compound	symmetry	case	measured	functional	work function [eV]
Hf2TiN3(1 0 0) slab	C2/m	19.9 Å thin film	-	vdW-DF-cx	2.43
C54-TiSi2(0 0 1) slab	-	8.5 Å thin film	TiSi2 (Fddd): work function 4.53 eV (photoemission in ultrahigh vacuum)	PW91	3.73
Mg10CdPb(10-10) slab	P-62m	14.3 Å thin film	-	DFT-PBEsol	3.47
PtNiAl2(1 0 0) slab	I4/mmm	10.4 Å thin film	-	DFT (LDA)	4.84
FePt2Ni	Pmmm	(110) surface, 4.3 Å film	-	optB88-vdW	5.17
CuAl2-type Zr2Fe(1 0 1) slab	-	8.3 Å thin film	-	WC	3.20
RuCuAl4(1 0 0) slab	P4/nmm	6.2 Å thin film	-	DFT-PBE	4.32
WGe2	I4/mmm	(001) surface, 4.1 Å film	-	DFT-PBE	4.43
Zr4CN(1 0 0) slab	Cmmm	7.6 Å thin film	-	optB86b-vdW	3.63
rutile-type VF2(0 0 1) slab	-	6.5 Å thin film	-	PW91	2.46
rutile IrO2(1 0 0) slab	-	4.5 Å thin film	-	DFT (LDA)	6.16
WTi5C6(1 0 0) slab	C2/m	6.4 Å thin film	-	DFT (LDA)	4.34
CuSe	-	film, in (110) orientation,, approx. thickness 8 Å, Te instead of the outermost Se	-	revPBE	4.91
TaGe2	-	film, in (0001) orientation,, approx. thickness 9 Å, As instead of the outermost Ge	-	DFT-PBE	4.39
TiNbSi4(1 1 0) slab	F222	6.3 Å thin film	-	r2SCAN+rVV10	4.26
MnNi2Ge2(0 0 1) slab	Cmcm	5.0 Å thin film	-	DFT-PBEsol	5.00
CaBGeP	-	film, in (100) orientation,, ≈8-Å-thick layer, indices in the ordered crystal's lattice basis	-	DFT-PBEsol	3.73
BaTaS3(10-10) slab	P6_3/mmc	17.6 Å thin film	-	DFT (r2SCAN)	2.88
YB12(0 0 1) slab	Fm-3m	3.7 Å thin film	YB12 (Fm-3m): work function 4.59 eV (298 K)	DFT-PBEsol	5.88
Pt3Au2Cu	-	(100) film, about 9 Å thick (on the ordered crystal's own axes), with Ag for the outermost Au	-	revPBE	4.37
monoclinic MoTe2	-	2D form, 1-layer slab	MoTe2 (1T' (monoclinic), P21/m): work function 4.5 eV (film, UPS)	r2SCAN+rVV10	4.70
HfC	-	(001) film, about 14 Å thick, with Nb for the outermost Hf	-	DFT (LDA)	4.08
CrTaC2(10-10) slab	R-3m	3.6 Å thin film	-	DFT-PBEsol	4.26
CuBi2(1 0 1) slab	I4/mcm	11.0 Å thin film	-	DFT-PBEsol	4.08
Rb5Sr2Bi3(1 0 0) slab	I4/mmm	8.8 Å thin film	-	DFT-PBEsol	2.32
WO2	-	film, in (110) orientation,, ≈10-Å-thick layer	-	DFT (r2SCAN)	4.91
MoB4(1 1 0) slab	Immm	7.6 Å thin film	-	DFT-PBEsol	5.10
AgAl5(1 0 0) slab	C2/m	14.0 Å thin film	-	DFT (r2SCAN)	4.08
Hf5NbC6(0 1 0) slab	C2/m	4.9 Å thin film	-	DFT-PBE	3.50
3R-NbSe2	R3m	2D form, 3L	NbSe2 (P63/mmc): work function 5.9 eV	PBE+D3(BJ)	5.57
AuAg	-	film, in (11-20) orientation,, parent-cubic {110} orientation, thickness of about 9 Å, with replacement of the outermost silver by lithium	-	DFT-PBE	3.84
TiNiSi4(11-20) slab	R-3m	5.5 Å thin film	-	DFT (LDA)	4.78